Computed values

When W2CrO9 in Cmmm is calculated with PET-OMAD-S (machine-learned potential) (remark: without LO-TO splitting), the highest Γ-point phonon frequency is 907 cm-1.
We ran EAM (force field) on W5Ta in Cmmm, orthorhombic (remark: without LO-TO splitting) and found that its highest Γ-point phonon frequency is 230 cm-1.
We ran DFT (r2SCAN) on GaAlO3 in Pm-3m, cubic (remark: without LO-TO splitting) and found that its highest Γ-point phonon frequency is 868 cm-1.
We ran PET-MAD-S 1.6 (machine-learned potential) on TaNb2P3 in Immm, orthorhombic (remark: without LO-TO splitting) and found that its highest Γ-point phonon frequency is 404 cm-1.
When Al2NiCu in Fm-3m, cubic is calculated with DFT-PBE (remark: without LO-TO splitting), the highest Γ-point phonon frequency is 302 cm-1.
We ran DFT-PBEsol on cubic perovskite RbZnF3 (remark: without LO-TO splitting) and found that its highest Γ-point phonon frequency is 368 cm-1.
We ran MACE-MPA-0 (machine-learned potential) on CuVS2 in P-3m1, trigonal (remark: not the ground state; without LO-TO splitting) and found that its highest Γ-point phonon frequency is 307 cm-1.
We ran DFT-PBEsol on FeSi-type RuSi in P213 (at 3 GPa) (remark: without LO-TO splitting) and found that its highest Γ-point phonon frequency is 456 cm-1.
We ran PET-OMAD-S (machine-learned potential) on TaNb2C3 in Immm, orthorhombic ((001) plane strained biaxially by -2%) (remark: without LO-TO splitting) and found that its highest Γ-point phonon frequency is 643 cm-1.
When ordered In0.5Al0.5N in P4/mmm, tetragonal is calculated with DFT-PBEsol (remark: without LO-TO splitting), the highest Γ-point phonon frequency is 629 cm-1.
We ran PET-OMat-S (machine-learned potential) on Li3NbS4 in P-43m (+2.25% biaxial strain in the (001) plane, other dimensions held) (remark: without LO-TO splitting) and found that its highest Γ-point phonon frequency is 466 cm-1.
When cubic Laves phase Be2Ta (at p = 6 GPa) is calculated with DFT (r2SCAN) (remark: without LO-TO splitting), the highest Γ-point phonon frequency is 684 cm-1.
When ordered Hf0.5Zr0.5O2 in P-4m2, tetragonal (at p = 2 GPa) is calculated with PET-OMat-S (machine-learned potential) (remark: without LO-TO splitting), the highest Γ-point phonon frequency is 647 cm-1.
We ran PBE+D3(BJ) on SiO2 in I4/mcm, tetragonal (remark: without LO-TO splitting) and found that its highest Γ-point phonon frequency is 1016 cm-1. Experimentally, SiO2 (rutile (stishovite), P42/mnm) has a highest zone-centre phonon of 967 cm⁻¹ (Raman scattering).
We ran DFT-PBEsol on Ge4SSe2Te in Pmmm, orthorhombic (remark: without LO-TO splitting) and found that its highest Γ-point phonon frequency is 182 cm-1.
We ran DFT-PBEsol on ordered Ge0.5Si0.5O2 in I41/amd, tetragonal (remark: without LO-TO splitting) and found that its highest Γ-point phonon frequency is 978 cm-1.
When a sheet of AlN is calculated with DFT-PBE (remark: without LO-TO splitting), the highest Γ-point phonon frequency is 855 cm-1.
When a sheet of WMoS4 is calculated with DFT (r2SCAN) (remark: without LO-TO splitting), the highest Γ-point phonon frequency is 456 cm-1.
We ran DFT (r2SCAN) on AlSb in F-43m (at 1.5 GPa) (remark: without LO-TO splitting) and found that its highest Γ-point phonon frequency is 324 cm-1. In the lab, AlSb (F-43m) at ambient pressure shows a highest zone-centre phonon of 319 cm⁻¹ (infrared reststrahlen reflectivity).
We ran DFT-PBEsol on zinc blende GeC ((110) plane strained biaxially by -2.25%) (remark: without LO-TO splitting) and found that its highest Γ-point phonon frequency is 700 cm-1.
When SnZr3SSe7 in P3m1, trigonal is calculated with PET-OMat-S+D3(BJ) (machine-learned potential) (remark: without LO-TO splitting), the highest Γ-point phonon frequency is 307 cm-1.
We ran GFN1-xTB (tight binding) on MoZrSe4 in P-6m2 (remark: doubtful: it relaxed to a cell whose proportions differ from the given one's by over 8%; without LO-TO splitting) and found that its highest Γ-point phonon frequency is 267 cm-1.
When ordered AlAs0.5Sb0.5 in P-4m2, tetragonal is calculated with DFT-PBEsol (remark: without LO-TO splitting), the highest Γ-point phonon frequency is 355 cm-1.
When 3C-SiC in F-43m (+2.4% uniaxial strain along [001]) is calculated with DFT-PBEsol (remark: without LO-TO splitting), the highest Γ-point phonon frequency is 778 cm-1. In the lab, unstrained SiC (3C (zinc blende), F-43m) shows a highest zone-centre phonon of 797.5 cm⁻¹ (292 K, FTIR reflectance).
We ran SevenNet-l3i5 (machine-learned potential) on HfZr2NbO8 in Pmm2, orthorhombic (remark: without LO-TO splitting) and found that its highest Γ-point phonon frequency is 634 cm-1.
When MnGa2O4 in Fd-3m is calculated with MACE-MPA-0 (machine-learned potential) (remark: without LO-TO splitting), the highest Γ-point phonon frequency is 651 cm-1.
We ran PW91 on antifluorite Mg2Sn (remark: without LO-TO splitting) and found that its highest Γ-point phonon frequency is 202 cm-1. In the lab, it shows a highest zone-centre phonon of 221 cm⁻¹ (antifluorite, ceramic, 300 K, Raman spectroscopy).
We ran DFT-PBE on ordered Ga0.5Al0.5P in P3m1, trigonal (-0.75% [11-20] uniaxial strain) (remark: without LO-TO splitting) and found that its highest Γ-point phonon frequency is 437 cm-1.
We ran PET-OMat-S (machine-learned potential) on MoAg in Cmmm, orthorhombic (remark: without LO-TO splitting) and found that its highest Γ-point phonon frequency is 198 cm-1.
When MnCo7 in P4/mmm, tetragonal is calculated with MEAM (force field) (remark: without LO-TO splitting), the highest Γ-point phonon frequency is 245 cm-1.
We ran DFT-PBEsol on LiCuO2 in C2/m (at 2.5 GPa) (remark: without LO-TO splitting) and found that its highest Γ-point phonon frequency is 647 cm-1.
We ran rigid-ion Morse (force field) on ZrGeO4 in Cmmm, orthorhombic (remark: without LO-TO splitting) and found that its highest Γ-point phonon frequency is 957 cm-1. When ZrGeO4 (I41/a) is measured, the highest zone-centre phonon is 802 cm⁻¹ (powder, Raman spectroscopy).